Simulation summary

amorphous In-Zn oxide (In:Zn = 1:3), O atom (bonded to 1 In and 3 Zn; 3.40 Å from the defect) at an O vacancy (charge +2; the missing O was bonded to 2 In and 2 Zn; nearest metals In at 2.1 Å, Zn at 2.6 Å, Zn at 2.6 Å, In at 2.7 Å and Zn at 3.2 Å) / LAK on r²SCAN geometries (remark: such values missed their lab check; a learned potential made the glass; includes a lasting rearrangement of the glass) / electric quadrupole coupling constant C_Q of the O-17 nucleus: -2.17 MHz
gas-phase dissociative electron attachment e⁻ + SiMe4 → SiMe3 + CH3⁻ / B2GP-PLYP-D3(BJ)//ωB97X-D3(BJ) (remark: not checked against measurements) / reaction threshold energy from thermochemistry at 0 K: 3.90 eV
W_3/α-cristobalite SiO$_2$(101) with 4.9 single Si–OH groups per nm², no chemical reaction with the support / DFT-PBEsol (remark: the same calculation in r2SCAN+rVV10 missed its lab check; may include a change of the surface itself; rests on an intact structure that is metastable against reacting with the surface; the flat form isn't level) / energy of the heaped or upright form less the flat-lying form: -0.44 eV
EtCOOH adsorbed on fluorinated monoclinic HfO2(-111), with 18.3 F per nm², molecularly adsorbed at 0.76 per nm² / r²SCAN+rVV10 (remark: the surface is metastable, as it has a lower form; a bond of the surface opens) / d$_{min}$(O_ads-Hf_surf): 2.17 Å / shortest O-H···F hydrogen bond length, from adsorbate H to acceptor F: 1.57 Å / largest adsorption-induced change in C-O bond length: -0.059 Å / largest adsorption-induced change in O-H bond length: 0.027 Å / maximum change in C–C bond length upon adsorption: -0.014 Å
body-centered cubic columbium / rev-vdW-DF2 (remark: has imaginary modes) / average volume per atom: 17.8 Å^3/atom; vs expt.: volume = 17.98 Å³/atom (diffraction)
gas-phase reaction Si(CH3)2(N(CH3)2)2 + Si(OCH3)(OSiH3)3 → Si(CH3)2(OCH3)(N(CH3)2) + Si(OSiH3)3(N(CH3)2), second reactant: a molecular model of a methoxy group; surface modeled: silica / PBE0-D3(BJ)//ωB97X-D3(BJ) (remark: not checked against measurements; part of the path wasn't followed, so the barrier may be higher) / enthalpic barrier at 298 K from infinitely separated reactants along the singlet reaction path: 70.3 kJ mol⁻¹
rearranged bare (010) surface of β-Ga$_2$O$_3$ after bromine replaces 2.9 oxygen atoms per square nanometer in a ratio of 2 Br to one O, removal of one surface atom as GaBr3(g), periodic surface cell, 1.37 nm² in area / HSE06//r²SCAN+rVV10 (remark: not checked against measurements; a rebuilt layer, which a real surface needn't reach; an upper bound) / lowest-energy removal cost among the sites examined, any ligands taken off the surface: 2.69 eV
reaction Ir(MeCp)(chd)* → Ir(chd)* + (MeCp)* on Ir(111) precovered with 5.0 O per nm², 1.61 nm² cell, chd: 1,3-cyclohexadiene / RPBE//rev-vdW-DF2 (remark: the barrier may be too high, as the path starts above the reactants' lowest state; DFT didn't follow the whole path; the reactant is unbound in this method, so this means little) / activation energy from the adsorbed reactant: 1.06 eV
layered hexagonal (held flat) ZnO with Mg on 33.3% of the cation sites, clamped to the wurtzite phase's (0001) plane at +2% biaxial strain, one quasi-random Zn32Mg16O48 cell / r²SCAN+rVV10 (remark: not checked against measurements) / lattice parameter a: 3.304 Å / cell length c: 4.548 Å
amorphous In-Zn-O with In:Zn = 1:5, O atom (bonded to 1 In and 3 Zn at 1.84 to 2.54 Å), defect-free, melt-quenched sample 2 / LAK on r²SCAN geometries (remark: such values missed their lab check; a learned potential made the glass) / electric quadrupole coupling constant C_Q of the O-17 nucleus: -2.44 MHz
bare Cu(111), Al atom (in C3H11AlN; bonded to 2 H and N, and to 3 Cu of the surface) of reacted AlH3(NMe3) (split into C3H11AlN (on Cu) and H (on Cu)), coverage 1.14 per nm² / RPBE ΔSCF on r²SCAN+rVV10 geometries (remark: its lab check passed, but had no case like this; its calibration, in a metal, may not carry over; other products may be lower) / Al 2p3/2 BE (vs. E$_F$, one-point calibration to experiment): 73.02 eV
rhombohedral barium metatitanate, Al atom occupying a Ba lattice site / DFT-r2SCAN / Bader charge of the Al atom in charge state +1: 2.55 e
the aqueous equilibrium [Ba(H2O)9]²⁺ + C6H4O2²⁻ ⇌ [Ba(C6H4O2)(H2O)8] + H2O, ligand, in any protonation state: catecholate / r²SCAN-D4/SMD//B3LYP-D4 with no outer waters (remark: the same calculation in ωB97M-V/SMD missed its lab check; the method's mean absolute error on like measurements is 8.8 log units) / log K for binding at 25 °C: 12.9
the gas-phase dissociative ionization e⁻ + Zr(NH2)2 → Zr(NH2) + NH2⁺ + 2 e⁻ / r²SCAN-D4//ωB97X-D3(BJ) (remark: not checked against measurements; a ground state's spin is unsure) / reaction threshold energy from thermochemistry at 0 K: 15.36 eV
amorphous phase of In-Ga-Zn-O with 2:1:3 cation stoichiometry, In atom (neighbours O at 2.08, 2.08, 2.12, 2.15 and 2.33 Å; nearest metal Ga at 3.00 Å; 4.99 Å from the defect) at an O vacancy (charge +1; the missing O was bonded to 1 In and 2 Zn; nearest metals Zn at 1.5 Å, In at 2.0 Å, Zn at 2.6 Å, Zn at 3.3 Å and Zn at 3.4 Å) / LAK on r²SCAN geometries (remark: a learned potential made the glass; it may ionize in a larger cell; this form is never the stable one in HSE06) / site-projected s spin magnetisation (PAW sphere): 0.003 electrons / spin-up minus spin-down p occupancy of the atom's PAW sphere: 0.001 electrons / d-orbital spin population in the atom's PAW sphere: 0.000 electrons
a-Al$_2$O$_3$ with an OH site density of 7.2 sites/nm², reaction OH* + APTES → C9H22NO3Si* + H2O (APTES = (3-aminopropyl)triethoxysilane), A = 1.11 nm², P = 10 Pa / transition-state theory on r²SCAN+rVV10 (remark: this method missed its lab check on sticking probabilities; a lower path may exist; crowded by its periodic images; one patch of a glass that a learned potential made; the slab has a lower form; with estimated vibrations) / log10 of net reaction events per site per second at 150 °C, disregarding competing reactions: -6.6 / log10 of net reaction events per site per second at 250 °C, disregarding competing reactions: -3.0 / log10 of net reaction events per site per second at 350 °C, disregarding competing reactions: -0.7 / log10 of net reaction events per site per second at 450 °C, disregarding competing reactions: -0.8